compound	symmetry	case	theory	result	measured
A15 Mo3Sn	-	-2% biaxial strain in the (001) plane	DFT (r2SCAN)	lowest zone-center optical phonon frequency (negative if imaginary) 104.2 cm-1	-
Ba2Au	P-3m1, No. 164	+4.5% shear strain between [11-20] and [0001]	DFT (PBEsol)	lowest zone-center optical phonon frequency (negative if imaginary) 60.40 cm-1	-
C2MgN2S2	P2_1/c, No. 14	on the lattice of C2HgN2S2	MACE-MPA-0+D3(BJ) (machine-learned potential)	lowest zone-center optical phonon frequency (negative if imaginary) -25.71 cm-1	-
Ba3Al2MoO9	P-3m1, No. 164	-	PET-OMAD-S (machine-learned potential)	lowest zone-center optical phonon frequency (negative if imaginary) 105.0 cm-1	-
inverse spinel Mg2SnO4	Imma, No. 74	-	DFT (r2SCAN)	lowest zone-center optical phonon frequency (negative if imaginary) 122.8 cm-1; direction-averaged lattice contribution to the thermal conductivity at room temperature 23.89 W/(m K); average lattice thermal conductivity of the isotopically pure crystal at room temperature 24.86 W/(m K)	-
Ti2Pd2NiCuZn2	P-4m2, No. 115	-	PET-OMat-S (machine-learned potential)	lowest zone-center optical phonon frequency (negative if imaginary) 24.86 cm-1	-
CdGePAs	R3m, No. 160	-	PET-OMAD-S (machine-learned potential)	lowest zone-center optical phonon frequency (negative if imaginary) 55.28 cm-1	-
Sn5C2Ge3	Cm, No. 8	-	DFT (PBEsol)	lowest zone-center optical phonon frequency (negative if imaginary) 47.35 cm-1	-
WMo2O8	P-3m1, No. 164	+3% biaxial strain in the (0001) plane	rVV10	lowest zone-center optical phonon frequency (negative if imaginary) 71.11 cm-1	-
CdIn2S4	P-42m, No. 111	-	N12	lowest zone-center optical phonon frequency (negative if imaginary) 53.27 cm-1; relative permittivity εr (electronic contribution, averaged over directions) 5.457; orientationally averaged refractive index in the long-wavelength limit 2.336	CdIn2S4 (Fd-3m): refractive index 2.55; CdIn2S4 (Fd-3m): electronic permittivity 6.5
SrMgYWO6	Cm, No. 8	-	DFT (PBEsol)	lowest zone-center optical phonon frequency (negative if imaginary) 102.4 cm-1	-
Ta2Ru2VN5	P-6m2, No. 187	-	PET-OMat-S (machine-learned potential)	lowest zone-center optical phonon frequency (negative if imaginary) -165.6 cm-1	-